TM gives WTi2VO8 in P2/m a density of states within about 0.4 eV of the Fermi energy of 0.379 states/eV per atom, a degree of spin polarisation around EF of 26.57 % and a largest local magnetic moment (spin contribution) of 1.633 μ_B.
r²SCAN+D3(BJ) predicts that beta-GaSe (uniaxial [0001] strain of -0.5%) has a computed electronic band gap of 1.40 eV. Measurements on unstrained GaSe (P63/mmc) find a band gap of 2.0 eV.
PBEsol gives Ti2CoAl5 in P4/mmm (under an applied pressure of 1.5 GPa) a ΔV/V0 of -1.173 %.
vdW-DF-cx predicts that Mn2Pt3Au3 in Pmmm has a density of states within about 0.2 eV of the Fermi energy of 0.238 states/eV per atom, a degree of spin polarisation around EF of 62.67 % and a largest local magnetic moment (spin contribution) of 3.958 μ_B.
HSE06+D3(BJ) gives Hf2ZrNbS8 in P3m1 (under an applied pressure of 2 GPa) a computed electronic band gap of 0.00 eV.
MACE-MPA-0 (machine-learned potential) predicts that MnCoZn6 in Fm-3m has a polycrystalline longitudinal elastic wave velocity vl of 4.568 km s⁻¹, an isotropic aggregate VS of 2.425 km s⁻¹ and a Debye temperature from elastic wave velocities of 338.8 K.
rVV10 predicts that TiW3S4Se4 in P3m1 has a volume per atom of 20.2 Å³/atom.
PBEsol predicts that ScGaO3 in P63/mmc (lattice parameters set to ScInO3 values) has a mean nearest-neighbour (NN) spacing of 2.108 Å and an average distance from the Ga site to its 6 nearest neighbors of 2.194 Å.
PET-OMat-S (machine-learned potential) predicts that Ti5VC2 in Pm has a GH of 60.40 GPa, a modulus of elasticity (Hill average) of 157.6 GPa, a ν_VRH of 0.304, a polycrystalline longitudinal elastic wave velocity vl of 6.802 km s⁻¹, an isotropic aggregate VS of 3.608 km s⁻¹ and a Debye temperature from elastic wave velocities of 497.4 K.
PBEsol predicts that PdCdCu3 in C2/c has a lowest q = 0 optical phonon frequency ν_opt (minus sign if imaginary) of 41.57 1/cm.
r2SCAN predicts that wurtzite GaAs in P63mc has a computed direct gap Eg,dir of 0.941 eV. In experiments on GaAs (F-43m), the band gap is 1.4 eV (300 K).
PBEsol predicts that Al5As4P in I-4 has an isotropic aggregate VS of 3.427 km s⁻¹ and a Debye temperature from elastic wave velocities of 402.6 K.